Within r2SCAN, the (0001) surface of D019 Ti3In in P63/mmc is found to have a surface energy σ of 1.86 J/m². Within HSE06, AgAs₂In₃Te₂ in P4̄m2, tetragonal is found to have a theoretical minimum direct energy gap of 0.42 eV. Within r2SCAN, YCu in Pm-3m is found to have a heat of formation of -0.22 eV/atom. In the lab, it shows a formation enthalpy of -39 kJ/mol, or -0.2 eV/atom. Within r2SCAN, As₂Se₂Te in Pmn2₁, orthorhombic is found to have a magnetic moment per atom of 0.00 μB/atom. Within r2SCAN, Ga4SbAs3 in P-43m is found to have a heat of formation of -0.37 eV/atom. Within r2SCAN+DMFT at 600 K with U = 3.2 eV, J = 0.4 eV and a fixed double counting, paramagnetic, Al₃Co₄Fe in P4/mmm, tetragonal (u: 3.2, j: 0.4, double counting: fixed, bands: r2scan, kelvin: 600) is found to have a PM-state E_gap (DMFT) of 0.0 eV, a largest PM-state long-lived site magnetic moment along one axis calculated with DMFT of 1.00 μ_B and a largest equal-time local moment ⟨m_z²⟩^(1/2) from dynamical mean-field theory (DMFT) of 1.86 μ_B. Within r2SCAN+rVV10, the (001) surface of C7H2N2S2F3 in P-1 is found to have a surface energy σ of 0.12 J/m². Fe2Ni in P-3m1 was studied in r2SCAN, where its site magnetic moment (max.) equals 2.92 μ_B, its volume magnetization μ0M equals 2.14 T, its abs((N_↑ − N_↓)/(N_↑ + N_↓)) at EF equals 72 % and its E(lowest non-FM order) − E(FM) equals 58 meV per magnetic atom.